| Crystal | Symmetry | System | Theory | Remark | Result | experiment |
|---|---|---|---|---|---|---|
| Mn<sub>3</sub>SO<sub>6</sub> | R3, #146 | - | PET-OMat-S (machine-learned potential) | - | lowest Γ-point phonon frequency excluding acoustic modes (imaginary reported as negative) 131.4 cm-1 | - |
| Mg<sub>2</sub>TiGeO<sub>6</sub> | R3, #146 | - | MACE-MPA-0 (machine-learned potential) | without LO-TO splitting | highest-frequency Γ mode without LO–TO splitting 684 cm-1 | - |
| PbHgSSe | P3m1 | - | PET-OMat-S (machine-learned potential) | - | volume 33.7 Å3/atom | - |
| ordered Ga<sub>0.5</sub>Al<sub>0.5</sub>BN<sub>2</sub> | Amm2, #38 | - | r2SCAN meta-GGA | - | E<sub>f</sub> -0.92 eV atom⁻¹ | - |
| ordered GeS<sub>0.5</sub>Se<sub>1.5</sub> | P-3m1, #164 | - | DFT-LDA | doubtful: it includes the strain energy of another functional's geometry | E<sub>f</sub> -0.19 eV atom⁻¹ | - |
| RuCoSi<sub>4</sub> | R-3m, #166 | - | LAK | doubtful: it includes the strain energy of another functional's geometry | E<sub>f</sub> -0.17 eV atom⁻¹ | - |
| CoBrCl | - | free-standing 2D crystal, ε<sub>biax</sub> = +1.5% in plane | GGA-PBEsol | - | maximum local spin moment 2.444 Bohr magnetons; total energy per atom referenced to zero strain 2.583 meV/atom; mean in-plane 2D stress (positive = tensile) 0.747 N/m | - |
| rocksalt strontium monoselenide | Fm-3m, #225 | uniaxial strain ε = +2.4% along [001] | GLLB-SC | - | computed smallest valence-to-conduction band gap at the same k-point 4.846 eV | unstrained SrSe (NaCl structure, Fm-3m): smallest direct gap = 4.47 eV (2 K, at X) |
| ScTiC2 | R-3m | - | SevenNet-0 (machine-learned potential) | - | volume 11.5 Å3/atom | - |
| RbAgF<sub>3</sub> | Pm-3m, #221 | relaxed from Cmmm | WC | - | density of states N(E) averaged over approximately E<sub>F</sub> ± 0.4 eV 0.254 states/eV per atom | - |
| SrFeGaO<sub>4</sub> | Pnma, #62 | - | PBE+U | - | maximum local spin moment 4.280 Bohr magnetons | - |
| Ru<sub>3</sub>Mo<sub>2</sub>NiCu<sub>2</sub> | C222, #21 | - | PET-OMat-S (machine-learned potential) | - | E<sub>f</sub> 0.15 eV atom⁻¹ | - |
| TaMo2 | P-3m1 | - | GGA-PBEsol | - | stiffness matrix element C13 201.4 GPa; stiffness matrix element C33 357.8 GPa; stiffness matrix element C44 124.4 GPa; isotropic Poisson ratio (VRH) 0.317; polycrystalline longitudinal elastic wave velocity v<sub>l</sub> 5.573 km/s; polycrystalline shear wave velocity 2.884 km/s | - |
| ordered GeS<sub>0.25</sub>Se<sub>0.25</sub>Te<sub>0.5</sub> | Pm, #6 | -1% isotropic strain within the (001) plane | rev-vdW-DF2 | - | longest Te–neighbour distance in the first coordination sphere 2.846 Å; strain perpendicular to the (001) plane 0.526 % | - |
| brannerite-type zinc metavanadate | - | uniaxial strain ε = -1.2% along [010] | DFT-LDA | doubtful | conduction-band effective mass 2.13 m_0 | - |
| silicon(IV) oxide (SiO<sub>2</sub>) | Pccn, #56 | +3% isotropic strain within the (100) plane | GGA-PBEsol | - | volume 14.4 Å3/atom | unstrained SiO2 (P3121): volume = 12.58 Å³/atom (diffraction) |
| Cd<sub>3</sub>Sc<sub>2</sub>SiO<sub>8</sub> | Cm, #8 | - | r2SCAN meta-GGA | doubtful: it includes the strain energy of another functional's geometry | E<sub>f</sub> -2.28 eV atom⁻¹ | - |
| ordered Na<sub>0.5</sub>Li<sub>0.5</sub>Ta<sub>0.5</sub>Nb<sub>0.5</sub>O<sub>3</sub> | C2, #5 | -2% isotropic strain within the (100) plane | GGA-PBEsol | - | computed smallest valence-to-conduction band gap at the same k-point 3.908 eV | - |
| Zn<sub>3</sub>CTe | Pmmm, #47 | under 4 GPa pressure | DFT-LDA | - | a 3.279 Å; b-axis lattice constant 3.786 Å; c 6.333 Å; mass density 7.092 g cm⁻³; ⟨d<sub>NN</sub>⟩ 2.126 Å; shortest Te nearest-neighbour distance 2.659 Å | - |
| TiTaO4 | P-421m | - | HSE06 hybrid DFT | - | net magnetization 0.17 μB/atom | - |
| lutetium disilicate (Lu<sub>2</sub>Si<sub>2</sub>O<sub>7</sub>) | Fd-3m, #227 | - | HSE06@PBE | - | computed smallest valence-to-conduction band gap at the same k-point 7.381 eV | Lu2Si2O7 (C2/m): optical gap = 7.15 eV (10 K, exciton peak in synchrotron VUV luminescence excitation) |
| rutile manganous fluoride | - | - | GGA-PBE | - | maximum local spin moment 4.422 Bohr magnetons | ordered moment = 5 μB (rutile, for Mn) |
| m-zirconium(IV) oxide | - | - | GGA-PBEsol | doubtful: it includes the strain energy of another functional's geometry | E<sub>f</sub> -3.54 eV atom⁻¹ | formation enthalpy = -258.2 kcal/mol (baddeleyite) |
| Fe3CoPt3Ni5 | Pmm2 | - | EAM (force field) | - | bulk modulus B 188 GPa | - |